## TlCaI3 (Pnma)
an estimate of Ce³⁺'s light (PBEsol ΔSCF and a learned potential's force constants) results
estimated Ce³⁺ Stokes shift: 0.24 eV
estimated bandwidth of each component of the Ce³⁺ emission doublet at 300 K: 188 meV

## CsLa2Au2Si4 (P-6m2), no spin
DFT (PBE) results
ρ: 6.60 g cm⁻³
energy of cohesion: 4.25 eV/atom
N(E_F): 0.72 per eV per atom

## Zn3In2O6 (R3m)
r2SCAN meta-GGA results
cell volume per atom: 12.7 Å^3/atom

## AcRh (Pm-3m)
r2SCAN+rVV10 results
formation enthalpy: -0.53 eV/atom

## BaSb2O6 (P-31m)
r2SCAN meta-GGA results
cell volume per atom: 15.8 Å^3/atom
lab value: volume = 15.59 Å³/atom (294 K, diffraction)

## Tb5Ni2In (I4/mcm)
r2SCAN meta-GGA results
cell volume per atom: 24.7 Å^3/atom

## WC on 2.8 nm HfO2 and 0.4 nm SiO2, oxygen plane with 1 N, contact plane with 2 Pt
Our DFT code (LDA) results
V_T: 0.485 V
log₁₀(J_gate): -7.80 A/cm²
areal carrier density in the channel: 3.31 10¹²/cm²
effective work function of the gate electrode (Φ_m,eff): 4.69 eV
interfacial separation energy: 5.11 J/m²

## Ba2FeNbO6 (Fm-3m)
r2SCAN meta-GGA results
ρ: 6.45 g cm⁻³
ΔE vs. competing phases: -26 meV per atom
energy of cohesion: 6.07 eV/atom

## CaI2 (P-3m1)
r2SCAN meta-GGA results
optical dielectric constant calculated with r2SCAN: 3.60

## Y2GaSbO7 (Imma)
r2SCAN meta-GGA results
cell volume per atom: 12.0 Å^3/atom

## cubic LaCoO3 (Pm-3m)
r2SCAN+U results
cell volume per atom: 10.9 Å^3/atom
lab value: volume = 11.15 Å³/atom (diffraction)

## Sc3Te4Cl (C2/m)
r2SCAN+rVV10 results
net magnetization: 0.00 Bohr magnetons per atom

## ScInS3 (I41/amd)
r2SCAN meta-GGA results
net magnetization: 0.00 Bohr magnetons per atom

## cubic HgF2
r2SCAN+rVV10 results
formation enthalpy: -1.66 eV/atom
lab value: formation enthalpy = -405 kJ/mol (298 K)

## LiBiWO6 (P312)
HSE06 hybrid DFT results
calculated band gap E_g: 2.25 eV

## NiHfF8 (C2/m)
r2SCAN+rVV10 results
net magnetization: 0.00 Bohr magnetons per atom

## Ni3Sb2Se2 (P-3m1)
r2SCAN meta-GGA results
net magnetization: 0.00 Bohr magnetons per atom

## NbBrCl (F-43m)
DD-r2SCANH with spin-orbit coupling results
calculated band gap E_g: 2.69 eV

## SmScPd (P-62m), point defect H_i
r2SCAN meta-GGA results
remark: 4f moments left out
binding energy of a single interstitial H atom: 0.85 eV
relaxation volume of one H interstitial: 0.5 Å^3
net cell magnetic moment change ΔM for one added H atom: -1.11 μB

## ZrAu2 (I4/mmm), (110) surface
r2SCAN+rVV10 results
specific surface energy: 1.49 J/m²

## GdRu2SiC (Cmcm)
r2SCAN meta-GGA results
formation enthalpy: -0.66 eV/atom

## CsGaH2 (Pnma)
HSE06 hybrid DFT results
calculated E_g (direct): 1.61 eV

## Li2ThTe3 (C2/m)
HSE06 hybrid DFT results
calculated band gap E_g: 2.31 eV

## YIr3B2 (P6/mmm)
DFT (PBEsol) results
net magnetization: 0.00 Bohr magnetons per atom

## Ca3Sn4S7 (Imm2)
r2SCAN+rVV10 results
ρ: 4.11 g cm⁻³
energy of cohesion: 4.33 eV/atom

## ZnSe (dopant: Li, doping density: 10^18/cm³, growth: 1000 °C at anion share 0.4)
VASP (PBEsol) results
log₁₀ of the hole density in cm⁻³: 17.71
log10 of the solid solubility limit in atoms/cm³: 20.82
dopant supersaturation: -0.700 eV

## spinel MgRh2O4, compare: mixture
LDA against the same mixture results
LDA decomposition energy (compound minus competing-phase mixture): 42 meV per atom

## BaGeO3 (R-3)
vdW-DF3-opt2 results
net magnetization: 0.00 Bohr magnetons per atom

## TlAlS2 (C2/m), (20-1) surface
HSE06, with the vacuum from r2SCAN results
HSE06 ionization potential of the most stable surface: 6.34 eV
electron affinity (EA) from the HSE06 hybrid functional: 3.03 eV

## Si: the Si(001) surface with 2 Cl and 1 O added, structure d5744c
Our DFT code (PBEsol) results
total energy change from the initial state: -0.71 eV

## α-GeSe (Pnma)
HSE06 hybrid DFT results
calculated band gap E_g: 1.38 eV
lab value: band gap = 1.08 eV (powder, optical reflectance)

## WC-type ZrS (P-6m2)
r2SCAN meta-GGA results
ρ: 5.72 g cm⁻³
energy of cohesion: 6.18 eV/atom
N(E_F): 0.071 per eV per atom